Formula & Space group & Case & Method & Remark & Result & observed \\
\hline
zinc-blende GaN & F-43m & - & PBEsol+D3(BJ) & - & V/N 11.3 Å3/atom & GaN (P63mc): volume = 11.52 Å³/atom (diffraction) \\
Li$_{8}$O$_{3}$S & P-42m, tetragonal & - & DFT (PBEsol) & - & lowest q = 0 optical phonon frequency ν$_{opt}$ (minus sign if imaginary) -168.0 cm⁻¹ & - \\
Ge$_{3}$Si$_{11}$ & Imm2, orthorhombic & -1.5% uniaxial deformation along [100] & GFN1-xTB (tight binding) & - & calculated energy band gap 0.27 eV & - \\
KGdIr$_{2}$Se$_{6}$ & P4/mmm, tetragonal & biaxially strained by +2.4% in the (001) plane, cell otherwise fixed & PET-OMat-S (machine-learned potential) & - & mean in-plane stress (negative in compression) 3.338 GPa & - \\
ordered Cd$_{0.4}$Hg$_{0.4}$Zn$_{0.2}$Te & R3m, rhombohedral & (0001) plane strained biaxially by +0.75% & DFT (PBEsol) & - & V/N 34.2 Å3/atom & - \\
silica & Ima2, orthorhombic & - & RPBE & - & calculated energy band gap 5.69 eV & SiO2 (phase not stated): band gap = 9.0 eV (300 K) \\
AlB$_{5}$N$_{3}$Sb$_{3}$ & C2, monoclinic & - & PET-OMat-S+D3(BJ) (machine-learned potential) & without LO-TO splitting & highest phonon wavenumber at q = 0 (without LO–TO splitting) 1245 cm⁻¹ & - \\
BaTiTe$_{3}$ & P6$_{3}$/mmc, hexagonal & (0001) plane strained biaxially by -2% & r2SCAN meta-GGA & - & electronic DOS in a window of about ±0.2 eV centered on the Fermi energy 0.394 states/eV per atom; E$_{strained}$ − E$_{unstrained}$ 6.248 meV/atom; mean in-plane stress (negative in compression) -1.555 GPa & - \\